Calculated properties

PbPt6Cr (P4/mmm) / WC / magnetic moment per atom: 0.3 μB per atom
Cu2USi2 (I4/mmm) / PBEsol / magnetic moment per atom: 0.5 μB per atom; vs observed: saturation moment per atom 0.31 μB (single crystal, 4.2 K, magnetisation)
Mg2Co10As3P (C2) / HSE06 (remark: doubtful: it relaxed to a cell whose proportions differ from the given one's by over 8%) / magnetic moment per atom: 1.1 μB per atom
ReAg2Cl6 (Fm-3m) / SCAN / magnetic moment per atom: 0.3 μB per atom
PdPt4Ni3 (I4/mmm), +1.5% biaxial strain in the (110) plane, other dimensions held / HSE06 / magnetic moment per atom: 0.6 μB per atom
NiNb3O8 (Cm) / r2SCAN / magnetic moment per atom: 0.2 μB per atom
CoLaBa2O6 (Fm-3m), -1% biaxial strain in the (001) plane / GAM / magnetic moment per atom: 0.2 μB per atom
Rh2FeGe (I4/mmm), spins up-up-down / r2SCAN / magnetic moment per atom: 0.3 μB per atom; vs observed: Rh2FeGe (phase not stated): saturation moment per atom 0.547 μB (77 K, in 3 kOe)
Fe6CN2 (P-31m), at 5 GPa / rSCAN / magnetic moment per atom: 1.3 μB per atom
TiSc4Te3 (Pm-3m) / HSE06 (remark: doubtful) / magnetic moment per atom: 0.4 μB per atom
YGdO4 (C2/m), C2/m order with 64% unlike pairs / HSE06 / magnetic moment per atom: 1.2 μB per atom
RuCoCe2Si2 (P-4m2) / PBEsol / magnetic moment per atom: 0.2 μB per atom
WFeO4 (P-1), on the lattice of CuWO4 / BLYP / magnetic moment per atom: 0.7 μB per atom
MnPtGe (P63/mmc) / HSE06 / magnetic moment per atom: 1.4 μB per atom; vs observed: MnPtGe (P-62c): saturation moment per atom 1.1 μB (powder, 1.8 K, SQUID magnetometry)
ZnFeMnMo (F-43m) / vdW-DF2 / magnetic moment per atom: 0.2 μB per atom
Ta2Mo2S3Te5 (P3m1), on the lattice of Mo2V2S3Te5 / rVV10 / magnetic moment per atom: 0.1 μB per atom
Co2GdGe2 (I4/mmm), +3% shear strain between [001] and [100] / PBEsol+SOC / magnetic moment per atom: 0.0 μB per atom
Ti2VTe4 (P-1) / PBEsol / magnetic moment per atom: 0.0 μB per atom
MoCdF6 (R-3), +1.6% biaxial strain in the (0001) plane, other dimensions held / r2SCAN+rVV10 / magnetic moment per atom: 0.2 μB per atom
Pt2CoW (P4/mmm) / r2SCAN (remark: not the ground state) / magnetic moment per atom: 0.5 μB per atom
AgCuPt2Mn4 (C222) / optB88-vdW / magnetic moment per atom: 0.0 μB per atom
CrTi3Zr2 (R-3m) / rev-vdW-DF2+SOC / magnetic moment per atom: 0.2 μB per atom
FeCo (Cmme) / revTPSS / magnetic moment per atom: 2.2 μB per atom; vs observed: FeCo (CuZn type, Pm-3m): saturation moment per atom 2.35 μB (0 K, ordered state)
Ti3Se4 (C2/m), +1.2% shear strain between [010] and [001] / r2SCAN (remark: doubtful) / magnetic moment per atom: 0.1 μB per atom
Fe2As2O7 (P2_1/c), on the lattice of Fe2P2O7 / r2SCAN / magnetic moment per atom: 0.7 μB per atom
FeCo4 (R-3m) / PBEsol / magnetic moment per atom: 1.8 μB per atom; vs observed: Fe0.2Co0.8 (alloy): saturation moment per atom 1.95 μB
Tl2NiV3O8 (R-3m) / PBE+U / magnetic moment per atom: 0.5 μB per atom
CrCaH6 (R-3) / r2SCAN / magnetic moment per atom: 0.3 μB per atom
Cu2Ag2Co3 (Cm) / PBEsol / magnetic moment per atom: 0.7 μB per atom
GaCo2Ge (Fm-3m), on the lattice of Co2AlGe / BEEF-vdW / magnetic moment per atom: 0.3 μB per atom
NiFe2Mn (P4/mmm), -1.6% biaxial strain in the (001) plane / vdW-DF-cx (remark: doubtful) / magnetic moment per atom: 0.7 μB per atom
PbMn2F6 (P-31m), spins ferromagnetic / r2SCAN / magnetic moment per atom: 1.1 μB per atom